DFT results

Q: What does PBEsol+D3(BJ) give for ZnTe (R-3m, rhombohedral)?
A: The calculated electronic band gap is 0.67 eV.
When ZnTe (F-43m) is measured, the band gap is 2.26 eV.